GeSiCSn (R3m), (11-20) facet, 11.2 Å thick film by PBEsol => density of states within about 0.2 eV of the Fermi level 0.175 states/eV per atom
In2SSe2, Pb substituting for In (next to 1 S and 3 Se) in a sheet, 12.5% Pb by r2SCAN (remark: doubtful: the moment doesn't fit the electron count, so bands are partly filled on this k-mesh) => net spin moment of the cell 0.555 μB, largest spin moment on one atom 0.081 μB
GaInNSb (P3m1), (11-20) facet, 5.8 Å thick film by PBEsol => surface energy 0.41 J/m²
Ge2N2O (Cmc21), (110) surface, 9.8 Å film by vdW-DF-cx (remark: doubtful: it includes the strain energy of another functional's geometry) => surface energy 1.44 J/m²
tetragonal ZrO2, (100) facet, 7.2 Å thick film by HSE06@PBE => calculated band gap 5.37 eV; vs experimental value: bulk ZrO2 (tetragonal, P42/nmc): band gap 5.8 eV
ordered Ba0.5Sr0.5Hf0.5Zr0.5O3 (P4/nmm) by r2SCAN (remark: doubtful: it includes the strain energy of another functional's geometry) => formation energy -3.67 eV per atom
InGaN2 (P3m1), neutral In-on-Ga antisite, 36-atom cell, from the pure elements by LDA => formation energy 0.96 eV
SnFe3 (P6_3/mmc), (0001) facet, 4.3 Å thick film by PBE => magnetic moment 1.82 μB per atom
ordered AlIn0.5Ga0.5O3 (R3) by PBE (remark: doubtful) => hole mass (harmonic mean over directions) 1.716 m_e
Ca2N (R-3m) by PBEsol => volume 23.2 Å³ per atom; vs experimental value: volume 24.02 Å³/atom (298 K, diffraction)
MoGeSi (I4mm), (100) facet, 11.5 Å thick film by r2SCAN => density of states within about 0.2 eV of the Fermi level 0.546 states/eV per atom
GaAl2P3 (Imm2), (100) surface, 5.8 Å film by r2SCAN => ionization energy 5.79 eV
SnZnN2 (R3m), neutral tin vacancy, 28-atom supercell by PBEsol => mean outward shift of the defect site's first shell of neighbours 0.183 Å, largest shift of a host atom 0.303 Å
CdPb (P-6m2) by PBEsol => volume 26.1 Å³ per atom
ordered AlP0.75As0.25 (R3m), (11-20) facet, 3.9 Å thick film by PBE => mean distance to the nearest neighbour 2.320 Å, distance between the film's outermost nuclei 2.632 Å, shortest distance between two atoms 2.300 Å
BiCsF6 (R-3), (11-20) facet, 4.0 Å thick film by HSE06@PBE => calculated band gap 5.68 eV
Ag3Au (P6_3/mmc) by PW91 => calculated band gap 0.00 eV
SnHfZn2O6 (Cm) by SevenNet-l3i5+D3(BJ) (machine-learned potential) => volume 12.5 Å³ per atom
WGeSi (C2/m), neutral W vacancy, 36-atom cell, from the pure elements by PET-OMAD-S (machine-learned potential) => formation energy 2.57 eV
ordered Hf0.5Zr0.5C (P4/nmm), neutral carbon vacancy (next to 5 Hf and 1 Zr), 32-atom supercell by PBEsol => density of states within about 0.4 eV of the Fermi level 0.198 states/eV per atom
NaC (I4_1/acd) by PBE0@PBE => calculated band gap 5.35 eV
GeS, antimony substituting for sulfur in a sheet, 6.25% Sb doping by r2SCAN (remark: doubtful) => net spin moment of the cell 0.500 μB, largest spin moment on one atom 0.055 μB
Sn2Ru (I4/mcm), (101) facet, 8.5 Å thick film by PBEsol => surface energy 1.13 J/m²
MoW2N3 (Cm), vanadium substituting for molybdenum, 1 out of 6 by r2SCAN => substitution energy -2.21 eV